First-principles data

DFT (PBEsol) predicts that eta-TiNi3 has a shear modulus of a randomly oriented polycrystal of 110 GPa, an isotropic Young's modulus of 283 GPa, a Poisson's ratio (polycrystalline average) of 0.283, a C11 of 377 GPa, a C12 of 149 GPa and a C13 of 125 GPa.
DFT (PBE) predicts that Fe2P (P-62m) has a shear modulus of a randomly oriented polycrystal of 93.2 GPa, an isotropic Young's modulus of 245 GPa, a Poisson's ratio (polycrystalline average) of 0.313, a C11 of 338 GPa, a C12 of 143 GPa and a C13 of 174 GPa.
BEEF-vdW predicts that rock-salt LaS has a shear modulus of a randomly oriented polycrystal of 39.3 GPa, an isotropic Young's modulus of 101 GPa, a Poisson's ratio (polycrystalline average) of 0.282, a C11 of 186 GPa, a C12 of 22.7 GPa and a C13 of 22.7 GPa.
BEEF-vdW gives cubic RbBH4 (F-43m) a shear modulus of a randomly oriented polycrystal of 7.21 GPa, an isotropic Young's modulus of 18.1 GPa, a Poisson's ratio (polycrystalline average) of 0.254, a C11 of 27.8 GPa, a C12 of 4.5 GPa and a C13 of 4.5 GPa.
LAK predicts that monoclinic PbCrO4 has a shear modulus of a randomly oriented polycrystal of 18.1 GPa, an isotropic Young's modulus of 48.6 GPa, a Poisson's ratio (polycrystalline average) of 0.341, a C11 of 106 GPa, a C12 of 31.2 GPa and a C13 of 32.2 GPa.
PBE0 predicts that B1 RbCl has a shear modulus of a randomly oriented polycrystal of 8.04 GPa, an isotropic Young's modulus of 20.5 GPa, a Poisson's ratio (polycrystalline average) of 0.274, a C11 of 34.2 GPa, a C12 of 5.5 GPa and a C13 of 5.5 GPa. Experimentally, RbCl (Fm-3m) has a shear modulus of 7.63 GPa (rock salt, 295 K, Hill average from single-crystal stiffnesses, ultrasonic pulse), a Young's modulus of 21 GPa (cubic, polycrystal, 293 K), a Poisson's ratio of 0.297 (isotropic average of measured elastic constants), a C11 of 36.589 GPa (NaCl type, single crystal, 298 K) and a C12 of 6.153 GPa (NaCl type, single crystal, 298 K).
optB88-vdW predicts that MnP-type NiSi has a shear modulus of a randomly oriented polycrystal of 80.7 GPa, an isotropic Young's modulus of 207 GPa, a Poisson's ratio (polycrystalline average) of 0.283, a C11 of 259 GPa, a C12 of 150 GPa and a C13 of 93.8 GPa. Experiment gives NiSi (Pnma) a Young's modulus of 132 GPa (average for polycrystalline thin film).
vdW-DF3-opt2 predicts that B2 TiNi (Pm-3m) has a shear modulus of a randomly oriented polycrystal of 26.6 GPa, an isotropic Young's modulus of 75.8 GPa, a Poisson's ratio (polycrystalline average) of 0.427, a C11 of 187 GPa, a C12 of 165 GPa and a C13 of 165 GPa. When TiNi (Pm-3m) is measured, the Young's modulus is 83 GPa (austenite), the Poisson's ratio is 0.33 (austenite, typical value for wire), the C11 is 180 GPa (B2) and the C12 is 150 GPa (B2). When TiNi (phase not stated) is measured, the shear modulus is 27 GPa (parent (austenite) phase).
revTPSS predicts that NdPO4 (P21/c) has a shear modulus of a randomly oriented polycrystal of 59.8 GPa, an isotropic Young's modulus of 154 GPa, a Poisson's ratio (polycrystalline average) of 0.285, a C11 of 266 GPa, a C12 of 69.7 GPa and a C13 of 71.8 GPa. As measured, NdPO4 (P21/c) has a shear modulus of 61 GPa (polycrystal) and a Young's modulus of 157 GPa (monazite).
vdW-DF2 gives AlN a shear modulus of a randomly oriented polycrystal of 130 GPa, an isotropic Young's modulus of 315 GPa, a Poisson's ratio (polycrystalline average) of 0.211, a C11 of 374 GPa, a C12 of 108 GPa and a C13 of 74.8 GPa. In experiments on it, the shear modulus is 131 GPa, the Young's modulus is 320 GPa (ceramic), the Poisson's ratio is 0.25 (ceramic, hot-pressed), the C11 is 390 GPa (hexagonal, single crystal, extracted by fitting measured SAW data, surface acoustic wave velocities), the C12 is 149 GPa and the C13 is 99 GPa.
revTPSS predicts that Ta2AlC MAX phase (P63/mmc) has a shear modulus of a randomly oriented polycrystal of 132 GPa, an isotropic Young's modulus of 326 GPa, a Poisson's ratio (polycrystalline average) of 0.237, a C11 of 360 GPa, a C12 of 124 GPa and a C13 of 136 GPa. In the lab, it shows a shear modulus of 121 GPa (polycrystal, experiment), a Young's modulus of 292 GPa (211 MAX phase) and a Poisson's ratio of 0.2 (211 MAX phase).
BLYP gives andradite garnet Ca3Fe2Si3O12 a shear modulus of a randomly oriented polycrystal of 72.0 GPa, an isotropic Young's modulus of 182 GPa, a Poisson's ratio (polycrystalline average) of 0.264, a C11 of 229 GPa, a C12 of 77.8 GPa and a C13 of 77.8 GPa. Experimentally, it has a shear modulus of 90 GPa (andradite garnet), a C11 of 289 GPa (andradite, garnet, single crystal, 298 K, 96 mol% andradite) and a C12 of 92 GPa (andradite, garnet, single crystal, 298 K, 96 mol% andradite).
r²SCAN0 predicts that alpha-Li2IrO3 (C2/m) has a shear modulus of a randomly oriented polycrystal of 58.7 GPa, an isotropic Young's modulus of 150 GPa, a Poisson's ratio (polycrystalline average) of 0.277, a C11 of 199 GPa, a C12 of 74.7 GPa and a C13 of 65.4 GPa.
r²SCAN+D4 predicts that NaVSi2O6 pyroxene has a shear modulus of a randomly oriented polycrystal of 75.6 GPa, an isotropic Young's modulus of 189 GPa, a Poisson's ratio (polycrystalline average) of 0.251, a C11 of 234 GPa, a C12 of 94.1 GPa and a C13 of 56.3 GPa.
vdW-DF3-opt2 gives scheelite-type BaWO4 a shear modulus of a randomly oriented polycrystal of 26.3 GPa, an isotropic Young's modulus of 69.4 GPa, a Poisson's ratio (polycrystalline average) of 0.318, a C11 of 99.4 GPa, a C12 of 58.9 GPa and a C13 of 44.4 GPa.
AM05 gives hcp Tm (P63/mmc) a shear modulus of a randomly oriented polycrystal of 32.7 GPa, an isotropic Young's modulus of 79.8 GPa, a Poisson's ratio (polycrystalline average) of 0.220, a C11 of 91.6 GPa, a C12 of 27.1 GPa and a C13 of 23.4 GPa. As measured, it has a shear modulus of 30.4 GPa, a Young's modulus of 73.9 GPa (hcp), a Poisson's ratio of 0.217 (hcp), a C11 of 92.5 GPa (ultrasonic velocities at room temperature) and a C12 of 33.5 GPa (ultrasonic velocities at room temperature).
LAK gives defect stannite HgIn2Te4 a shear modulus of a randomly oriented polycrystal of 14.0 GPa, an isotropic Young's modulus of 35.6 GPa, a Poisson's ratio (polycrystalline average) of 0.272, a C11 of 39.0 GPa, a C12 of 23.7 GPa and a C13 of 18.7 GPa. In the lab, HgIn2Te4 (I-42m) shows a C11 of 43.1 GPa (defect stannite, single crystal, 77 K, ultrasonic), a C12 of 25.4 GPa (defect stannite, single crystal, ultrasonic pulse superposition) and a C13 of 21.8 GPa (defect stannite, single crystal, 77 K or room temperature, ultrasonic pulse superposition).
DFT-LDA gives rutile GeO2 a shear modulus of a randomly oriented polycrystal of 141 GPa, an isotropic Young's modulus of 357 GPa, a Poisson's ratio (polycrystalline average) of 0.264, a C11 of 320 GPa, a C12 of 197 GPa and a C13 of 180 GPa. In experiments on GeO2 (P42/mnm), the shear modulus is 150.9 GPa (rutile, 293 K, Hill average of single-crystal elastic constants, ultrasonic pulse), the Young's modulus is 378 GPa (tetragonal), the Poisson's ratio is 0.26 (tetragonal), the C11 is 337.2 GPa (rutile structure, 298 K), the C12 is 188.2 GPa (single crystal, ultrasonics) and the C13 is 187.4 GPa (rutile structure, 298 K).
rVV10 predicts that hcp Tc (P63/mmc) has a shear modulus of a randomly oriented polycrystal of 130 GPa, an isotropic Young's modulus of 340 GPa, a Poisson's ratio (polycrystalline average) of 0.303, a C11 of 466 GPa, a C12 of 222 GPa and a C13 of 171 GPa. In the lab, Tc (P63/mmc) shows a shear modulus of 123 GPa (hcp, polycrystal, 298 K), a Young's modulus of 322 GPa (hcp) and a Poisson's ratio of 0.31 (hcp).
r²SCAN+rVV10 gives fluorite EuF2 a shear modulus of a randomly oriented polycrystal of 33.3 GPa, an isotropic Young's modulus of 87.8 GPa, a Poisson's ratio (polycrystalline average) of 0.319, a C11 of 128 GPa, a C12 of 57.6 GPa and a C13 of 57.6 GPa. Experiment gives EuF2 (Fm-3m) a shear modulus of 30.81 GPa (fluorite, 300 K, Hill average, ultrasonic pulse), a Poisson's ratio of 0.294 (fluorite, single crystal, 300 K, Hill average of single-crystal constants, ultrasonic pulse), a C11 of 107.4 GPa (fluorite, single crystal, 300 K, ultrasonic) and a C12 of 43.4 GPa (fluorite, single crystal, 300 K, ultrasonic).
RPBE predicts that Be3Al2Si6O18 (P6/mcc) has a shear modulus of a randomly oriented polycrystal of 71.0 GPa, an isotropic Young's modulus of 186 GPa, a Poisson's ratio (polycrystalline average) of 0.308, a C11 of 275 GPa, a C12 of 114 GPa and a C13 of 105 GPa. Experiment gives it a shear modulus of 79.2 GPa (beryl, single crystal, 298 K), a Poisson's ratio of 0.309 (beryl, single crystal, 298 K, sample of density 2.698 g/cm3, Hill average from single-crystal elastic constants, ultrasonic pulse), a C11 of 278.1 GPa (beryl, single crystal, 298 K), a C12 of 128.9 GPa (hexagonal, single crystal, 298 K) and a C13 of 118.5 GPa (hexagonal, single crystal, 298 K).
BEEF-vdW gives TbB4 (P4/mbm) a shear modulus of a randomly oriented polycrystal of 146 GPa, an isotropic Young's modulus of 346 GPa, a Poisson's ratio (polycrystalline average) of 0.183, a C11 of 447 GPa, a C12 of 79.8 GPa and a C13 of 37.8 GPa.
rVV10 gives InSb a shear modulus of a randomly oriented polycrystal of 18.0 GPa, an isotropic Young's modulus of 46.4 GPa, a Poisson's ratio (polycrystalline average) of 0.291, a C11 of 52.5 GPa, a C12 of 29.2 GPa and a C13 of 29.2 GPa. Experimentally, it has a shear modulus of 22.1 GPa (isotropic average of measured elastic constants), a Young's modulus of 61.9 GPa (zincblende, isotropic polycrystal average), a Poisson's ratio of 0.298 (isotropic average of measured elastic constants), a C11 of 67 GPa (zincblende, single crystal, 298 K, adiabatic) and a C12 of 36.65 GPa (zincblende, single crystal, 298 K).
HSEsol predicts that perovskite KNiF3 has a shear modulus of a randomly oriented polycrystal of 47.6 GPa, an isotropic Young's modulus of 122 GPa, a Poisson's ratio (polycrystalline average) of 0.279, a C11 of 176 GPa, a C12 of 49.7 GPa and a C13 of 49.7 GPa. When it is measured, the shear modulus is 45.6 GPa (cubic perovskite, 298 K, Hill average of measured single-crystal elastic constants, ultrasonic pulse) and the Poisson's ratio is 0.273 (cubic perovskite, 298 K, Hill average of measured single-crystal elastic constants, ultrasonic pulse).